DFT results

Measurements on SiC (P63mc) find a volume of 10.34 Å³/atom (diffraction).
Q: What does AM05 give for wurtzite SiC?
A: The V/N is 10.3 Å³ per atom.

Task: estimate the DFT (r2SCAN) result for orthorhombic Li2AuAs in Cmcm, orthorhombic (remark: without LO-TO splitting).
Answer: top zone-centre optical mode 387 1/cm

Q: What does DFT (r2SCAN) give for tetragonal Zr2AgAl in I4/mmm, tetragonal?
A: The mean density of states in a window of roughly ±0.2 eV centred on EF is 0.812 states/eV per atom, the Fermi velocity averaged over the Fermi surface is 4.094 10⁵ m/s, the polarization-averaged intraband plasma energy is 4.615 eV, the ħω_p,ab is 4.957 eV, the Drude ħω_p (c-axis component) is 3.841 eV and the ρ × λ (directional average) is 11.28 10⁻¹⁶ Ω m².

Q: What does DFT (PBEsol) give for tetragonal Mg4CdTe5 in I-4m2, tetragonal?
A: The V/N is 33.6 Å³ per atom.

Task: estimate the AM05 result for tetragonal YZnIn2 in P4/mmm, tetragonal.
Answer: E_f -0.42 eV/atom

As measured, BiSeI (Pnma) has a band gap of 1.31 eV (single crystal, optical measurement).
Task: estimate the HSE06+D3(BJ) result for monoclinic BiSeI in C2/m, monoclinic.
Answer: theoretical Eg 1.77 eV

Task: estimate the LC-ωPBE result for orthorhombic CsRbPdF4 in Pmmm, orthorhombic.
Answer: V/N 23.7 Å³ per atom

Task: estimate the DFT (PBEsol) result for Ni2CuSi in I4/mmm.
Answer: ρ × λ (directional average) 7.861 10⁻¹⁶ Ω m², (ρλ)_ab 10.19 10⁻¹⁶ Ω m², ρλ along the c-axis 5.395 10⁻¹⁶ Ω m², VRH Poisson's ratio 0.359, speed of sound (longitudinal, polycrystalline) 6.171 km s⁻¹ and S-wave velocity of the polycrystalline material 2.890 km s⁻¹